Calculated properties

hexagonal Ag₂PSbSr₂ (P-6m2, No. 187) (pressure: 2 GPa) was studied in N12, where its density of states within about 0.2 eV of the Fermi energy equals 0.051 states/eV per atom. Within r²SCAN, rhombohedral Mo₆Ni₇ (R-3m, No. 166) (uniaxial strain ε = +2% along [1-100]) is found to have a length of lattice vector a of 4.778 Å, a unit-cell parameter c of 25.47 Å, a D_calc of 9.905 g/cm3, an average nearest-neighbor distance of 2.451 Å, a minimum first-shell distance around Mo of 2.409 Å and a longest Mo bond length in the first coordination shell of 3.037 Å. monoclinic Ge₅Sn (P2₁/m, No. 11) was studied in MACE-MPA-0 (machine-learned potential), where its ΔH_f equals 0.03 eV/atom. Within SevenNet-0 (machine-learned potential), tetragonal GeHf₂O₈Si (I-4, No. 82) is found to have a frequency of the lowest Γ-point optical mode (negative values denote imaginary frequencies) of 119.3 cm^-1. orthorhombic Au₂CdGeS₄ (Amm2, No. 38) was studied in SCAN (remark: doubtful: it includes the strain energy of another functional's geometry), where its ΔH_f equals -0.17 eV/atom. monoclinic C₉H₃F₂NO₂S (C2/c, No. 15) was studied in HSE12, where its calculated electronic band gap equals 4.13 eV. Within MS2, K2SnF6 (Fm-3m) is found to have a calculated electronic band gap of 6.16 eV. Within HSE, FrK2Ag3Sb2 (R-3m) is found to have a volume of 34.2 Å³/atom. Within r2SCAN+rVV10, hexagonal PbSe (P6₃mc, No. 186) is found to have a calculated electronic band gap of 0.20 eV. Measurements on PbSe (cubic, Fm-3m) find a band gap of 0.28 eV. MnAu8Cu2 (C2/m) was studied in GGA-PBEsol, where its length of lattice vector a equals 14.17 Å, its unit-cell parameter b equals 4.037 Å, its unit-cell parameter c equals 6.383 Å, its D_calc equals 16.80 g/cm3, its average nearest-neighbor distance equals 2.713 Å and its angle between the a and c axes of the conventional cell equals 107.8 deg. monoclinic Ge₃Se₃SnTe (Pm, No. 6) (+3.38% [010]/[100] shear strain) was studied in HSE06@PBE, where its calculated lowest direct bandgap equals 1.025 eV. orthorhombic GaIr (Pnma, No. 62) was studied in r²SCAN, where its volume equals 15.1 Å³/atom. In the lab, GaIr (Pm-3m) shows a volume of 13.55 Å³/atom (diffraction). Within GGA-PBEsol, hexagonal STi₂ (P6₃/mmc, No. 194) is found to have a density of states within about 0.2 eV of the Fermi energy of 0.702 states/eV per atom. Within MACE-MPA-0 (machine-learned potential), orthorhombic Cd₂Hg₂STe₃ (Pmmm, No. 47) (remark: without LO-TO splitting) is found to have a highest phonon wavenumber at q = 0 (without LO–TO splitting) of 143 cm^-1. cubic AlBeIrZr (F-43m, No. 216) was studied in WC, where its compression modulus equals 174 GPa. Within vdW-DF-C09, BaPbHgO2Br2 (Cm) is found to have an effective mass of electrons of 0.67 m₀. rhombohedral WZr₆ (R-3, No. 148) was studied in PET-OMat-S (machine-learned potential), where its volume equals 22.0 Å³/atom. monoclinic Au₅Mo (P2/m, No. 10) (+1.6% biaxial (001) strain at constant perpendicular cell length) was studied in r²SCAN, where its density of states within about 0.4 eV of the Fermi energy equals 0.471 states/eV per atom and its maximum atom-resolved spin moment equals 2.385 μ_B. TiNb2 (Cmcm) (-1% biaxial strain in the (100) plane) was studied in SevenNet-l3i5 (machine-learned potential), where its total energy per atom referenced to zero strain equals 1.174 meV atom⁻¹ and its mean biaxial stress (tension positive) equals -1.062 GPa. Within HSE, orthorhombic Al₂O₅Pb₂ (Immm, No. 71) is found to have a calculated lowest direct bandgap of 3.235 eV. tetragonal CuGa₂PS₂ (I-4m2, No. 119) (uniaxial strain ε = +1.5% along [001]) was studied in AM05, where its reciprocal of the direction-averaged inverse hole effective mass equals 0.300 m₀, its total energy per atom referenced to zero strain equals 1.021 meV atom⁻¹ and its tension-positive uniaxial stress equals 1.126 GPa. Within WC, triclinic Ag₂GeS₃ (P1, No. 1) is found to have a density of states within about 0.4 eV of the Fermi energy of 0.387 states/eV per atom. AgCd (Pm-3m) was studied in r²SCAN, where its volume equals 18.8 Å³/atom. Measurements on it find a volume of 18.46 Å³/atom (diffraction). tetragonal CoLaPtSi₂ (P4/nmm, No. 129) (↑↓↑↓ spin stacking of (100) planes) was studied in r²SCAN, where its density of states within about 0.2 eV of the Fermi energy equals 0.514 states/eV per atom, its maximum atom-resolved spin moment equals 1.042 μ_B and its E − E(FM start) equals 56.38 meV per Co atom. Within HSE, rhombohedral Sc₂SeSi (R-3m, No. 166) (uniaxial strain ε = +1.5% along [11-20]) is found to have a density of states within about 0.2 eV of the Fermi energy of 0.129 states/eV per atom. orthorhombic LiMoOP (Pmma, No. 51) was studied in r2SCAN-L, where its density of states within about 0.4 eV of the Fermi energy equals 0.594 states/eV per atom. triclinic ClIPSbSr₄ (P-1, No. 2) (atomic ordering with P2/m symmetry) was studied in CAM-B3LYP, where its calculated electronic band gap equals 4.74 eV. Within r2SCAN+D3(BJ), trigonal Hf₃S₅Te₃Zr (P3m1, No. 156) (+0.8% equibiaxial strain in (0001)) is found to have a length of lattice vector a of 3.773 Å, a unit-cell parameter c of 24.92 Å, a D_calc of 6.325 g/cm3, an average nearest-neighbor distance of 2.632 Å, a minimum first-shell distance around S of 2.530 Å and a longest S bond length in the first coordination shell of 2.571 Å. Within r²SCAN, monoclinic C₃NbTi₂W (Cm, No. 8) is found to have a volume of 11.7 Å³/atom. Within PET-MAD-S 1.6+D3(BJ) (machine-learned potential), C6H2Br4 (P21/c) is found to have a volume of 17.5 Å³/atom. orthorhombic Cu₃Ni₂Pt (Amm2, No. 38) (+3.38% [001]/[100] shear strain) was studied in TM, where its density of states within about 0.2 eV of the Fermi energy equals 0.718 states/eV per atom. Within PET-MAD-S 1.6 (machine-learned potential), tetragonal Cl₅NbRb₂Se (I4mm, No. 107) is found to have an elastic stiffness c44 of 10.09 GPa, a polycrystalline Poisson's ratio ν (Hill average) of 0.278, a longitudinal sound velocity v_l (polycrystalline) of 2.765 km/s, a S-wave velocity of the polycrystalline material of 1.533 km/s and a Debye temperature from elastic wave velocities of 165.2 K.